First-principles data

Er3GaS6 in Cmc21 / HSE06 (remark: 4f levels left out) / computed band gap E$_{g}$: 3.1 eV [measured: band gap 3.08 eV (powder, optical absorption edge)]
LiLaBi$_{2}$ in P4/nmm / r2SCAN / computed band gap E$_{g}$: 0.0 eV